Compound  Symmetry  Case  expt.  Theory  Result
AgScSe2  R-3m  -  AgScSe2 (orthorhombic, AgErSe2 type, P212121): density = 5.33 g/cm³ (X-ray density)  r2SCAN+rVV10  D_calc 5.95 g/cm3; decomposition energy ΔE_d (compound minus competing phases) 38 meV atom⁻¹; cohesion energy 4.44 eV per atom
Ga3Zr2  Fdd2  -  -  r2SCAN meta-GGA  electron-phonon resistivity at 300 K 39.5 uOhm cm
As2HfNi4  P42/mnm  -  -  r2SCAN+rVV10  enthalpy of formation -0.53 eV per atom
rhombohedral perovskite AlLaO3  -  -  refractive index = 2 (single crystal, at 611 nm)  r2SCAN with independent particles and HSE06's gap, at 589 nm  n at 589 nm 2.05
SrBeGe  P63/mmc  -  -  r2SCAN meta-GGA  magnetic moment per atom 0.00 Bohr magnetons per atom
LiMnSb  P-3m1  -  -  r2SCAN meta-GGA  maximum atomic magnetic moment μ_max 4.15 Bohr magnetons; magnetization 0.00 T; energy change from FM to the most stable non-FM ordering -251.3 meV per magnetic atom
ErGa3Mg  Cmcm  -  -  r2SCAN meta-GGA  D_calc 6.61 g/cm3; decomposition energy ΔE_d (compound minus competing phases) 5 meV atom⁻¹; DOS at E_F 0.35 per eV per atom
InPtTe  F-43m  wavelength: 633, thickness: 10  -  PBEsol, from the optical spectrum  ω_p,intra 4.80 eV
FNbO2  Pma2  -  -  r2SCAN meta-GGA  enthalpy of formation -3.06 eV per atom
LiCu3S  P4/nmm  -  -  DFT (PBEsol)  atomic volume 12.8 Å³ per atom
In2Mg  I41/amd  -  -  r2SCAN meta-GGA  D_calc 5.91 g/cm3; cohesion energy 2.26 eV per atom; DOS at E_F 0.384 per eV per atom
F8LiN2NaW2  P1  -  -  PBEsol, on the structure from r2SCAN  optical dielectric constant ε_∞ (PBEsol) 2.76
La3Mg  Pm-3m  -  -  r2SCAN+rVV10  atomic volume 33.1 Å³ per atom
Li2PtGa  F-43m  -  volume = 13.97 Å³/atom (diffraction)  r2SCAN meta-GGA  atomic volume 13.6 Å³ per atom
PtTe  P63/mmc  -  -  r2SCAN+rVV10  D_calc 12.39 g/cm3; decomposition energy ΔE_d (compound minus competing phases) 184 meV atom⁻¹; cohesion energy 4.50 eV per atom; DOS at E_F 0.56 per eV per atom
HgNa  Cmmm  -  -  r2SCAN meta-GGA  magnetic moment per atom 0.00 Bohr magnetons per atom
monoclinic AlNbO4  -  -  -  DFT (PBEsol)  optical dielectric constant 4.19; lowest optical phonon frequency at Γ 120 cm⁻¹; maximum phonon frequency ω_max at Γ (with NAC) 1022 cm⁻¹; mean wavenumber of the polar vibrational modes 349 cm⁻¹
CaO6SrZr2  Pmn21  -  -  r2SCAN meta-GGA  magnetic moment per atom 0.00 Bohr magnetons per atom
MgGeTe2  R-3m  -  -  r2SCAN meta-GGA  optical dielectric constant 16.30
Ni5Ga6  P-3m1  -  -  r2SCAN meta-GGA  D_calc 8.46 g/cm3; cohesion energy 4.04 eV per atom; DOS at E_F 0.367 per eV per atom
Br2GeH3N  Cm  -  -  HSE06 hybrid DFT  computed electronic band gap 3.57 eV
GaS4TlY2  R-3m  -  -  r2SCAN meta-GGA  D_calc 4.80 g/cm3; decomposition energy ΔE_d (compound minus competing phases) 88 meV atom⁻¹; cohesion energy 4.75 eV per atom
trigonal Ge2Sb2Te5  -  -  formation enthalpy = -96.16 kJ/mol, or -0.1107 eV/atom (layered tetradymite-like, 298 K, silver-saturated, extrapolated from 455-505 K, EMF of galvanic cells)  r2SCAN+D4  enthalpy of formation -0.08 eV per atom
Cl6K2Mn  Fm-3m  -  -  r2SCAN+rVV10  magnetic moment per atom 0.00 Bohr magnetons per atom
Bi3Br2LiO4  Amm2  -  -  HSE06 hybrid DFT  computed electronic band gap 3.34 eV
orthorhombic CaO3Ti  Pnma  gap: G0W0, wavelength: 589, thickness: 500  -  r2SCAN meta-GGA  computed Kane energy at the minimum direct band gap 0.55 eV
BaIn2Pt  Cmcm  -  -  r2SCAN meta-GGA  hyperbolic bandwidth 0.00 eV; C* (CIE L*C*h) 3; CIE 1976 lightness (L*) 77; color coordinate a* 2; b* 2; smallest principal value of ħω_p 3.47 eV
Cs2HfS3  Cmcm  -  -  G₀W₀@r2SCAN  minimum direct gap from r²SCAN-based G₀W₀ 3.63 eV; r2SCAN-based G0W0 direct–fundamental gap difference 0.00 eV
NSi  Cmc21  -  -  r2SCAN meta-GGA  atomic volume 12.6 Å³ per atom
Nb5W  Cmmm  -  -  B3LYP  computed electronic band gap 0.00 eV
scheelite-type AsO4Y  -  -  -  HSE06 hybrid DFT  computed electronic band gap 6.14 eV
ClScTe  C2/m  -  -  r2SCAN+rVV10  conduction-band effective mass 1.33 m₀